Calculated properties

Formula	Symmetry	Case	measured	Functional	Remark	Result
stannite Cu2ZnGeSe4	-	-	-	BEEF-vdW	without LO-TO splitting	highest phonon wavenumber at q = 0 (without LO–TO splitting) 246 cm⁻¹
LaZrBi	P4/nmm, No. 129	-	-	DFT (r2SCAN)	-	DOS within ~0.4 eV of EF 0.889 states/eV per atom
Y4In3GaSe2	Pm, No. 6	+0.8% uniaxial strain along [010]	-	DFT (r2SCAN)	-	calculated bandgap energy 0.00 eV
Sn4SiGe5	R3m, No. 160	-	-	DFT (PBEsol)	-	lowest zone-center optical phonon frequency (negative if imaginary) 28.74 cm⁻¹
Li3Rh6Si2Ge	Immm, No. 71	-	-	DFT (PBEsol)	-	speed of sound (longitudinal, polycrystalline) 6.329 km s⁻¹; shear sound speed (polycrystalline) 3.585 km s⁻¹; Debye temperature (elastic) 519.1 K
AgNbO3	P4mm, No. 99	-	AgNbO3 (Pbcm): optical gap 2.8 eV (roughly, at an unstated temperature, by optical absorption, on a polycrystal)	M05-2X	-	calculated lowest direct bandgap 6.647 eV
NaCuHgGeSSe3	P1, No. 1	-	-	hybrid DFT (HSE06)	-	calculated lowest direct bandgap 1.040 eV; hole conductivity effective mass (directional harmonic mean) 0.442 m₀
Ge4SnS3Se2	Imm2, No. 44	-	-	PET-OMAD-S (machine-learned potential)	-	lowest zone-center optical phonon frequency (negative if imaginary) -77.30 cm⁻¹
Nb3V2Ge	Cmmm, No. 65	-	-	OFR2	doubtful: it includes the strain energy of another functional's geometry	excess enthalpy over a mechanical mixture of Cmmm V5Ge and Cmmm Nb5Ge 47.57 meV per atom
CaIrSn3	I4mm, No. 107	-	-	DFT-LDA	-	E_f -0.45 eV per atom
GaAl4Sb5	I-4m2, No. 119	-	-	DFT (PBEsol)	-	E_f -0.11 eV per atom
SrPtTe	I41md	-	-	SCAN+rVV10	-	DOS within ~0.2 eV of EF 0.222 states/eV per atom